- CoNbZrSi2 (I-4m2, #119): HSE06 calculated energy gap 0.00 eV
- Al2Au2Ba (P4/nmm, #129), at p = 0.5 GPa: optB86b-vdW mean atomic volume 22.3 Å^3/atom
- hcp Fe (P63/mmc), +1% uniaxial strain along [1-100]: HSE06 calculated energy gap 0.00 eV; vs experiment: unstrained Fe (Im-3m): band gap 0 eV (a metal, no gap)
- Ta2Na2Se3S (P3m1, #156): HSE06 calculated energy gap 0.92 eV
- Rh3Fe2Ge (P-3m1, #164): SevenNet-l3i5 (machine-learned potential) lowest Γ-point phonon frequency excluding acoustic modes (imaginary reported as negative) 40.94 cm^-1
- InCuAuHf (F-43m, #216): MS2 density of electronic states g(E) within roughly 0.2 eV on either side of the Fermi level 0.335 states/eV per atom
- IrTiGe (P-62m, #189): r2SCAN density of electronic states g(E) within roughly 0.2 eV on either side of the Fermi level 0.646 states/eV per atom, G_VRH 91.52 GPa, Young's modulus E in the Hill approximation 240.2 GPa, total energy with respect to the Pnma structure 10.94 meV atom⁻¹, Poisson's ratio νH in the Hill approximation 0.312, longitudinal sound speed in the polycrystalline material 5.432 km/s
- NiCu (C2): rSCAN net magnetic moment μ 0.18 μB/atom
- Mn2MgSSe2 (Imm2, #44), at the lattice parameters of MgZn2SSe2: HSE06 elastic-constant Debye temperature TD 211.8 K
- In2Cr5Ti (P-4m2, #115): PET-OMat-S (machine-learned potential) (remark: without LO-TO splitting) highest phonon wavenumber at q = 0 (without LO–TO splitting) 263 cm^-1
- Mg8Cd2Se3STe6 (Pm, #6): PET-OMAD-S (machine-learned potential) mean atomic volume 30.1 Å^3/atom
- WS2 (P-6m2, #187), at p = 0.5 GPa: PET-OMat-S+D3(BJ) (machine-learned potential) mean atomic volume 17.9 Å^3/atom; vs experiment: WS2 (R3m) at ambient pressure: volume 17.74 Å³/atom (diffraction)
- Zr4GaSnC2 (P-6m2): SevenNet-l3i5 (machine-learned potential) mean atomic volume 17.7 Å^3/atom
- LaSrPSe (R3m, #160): LAK electron band mass 0.43 m₀
- Hf4CN3 (C2/c, #15): PET-OMAD-S (machine-learned potential) incompressibility 256 GPa
- Hg6S4SeTe (P3m1): r2SCAN mean atomic volume 28.2 Å^3/atom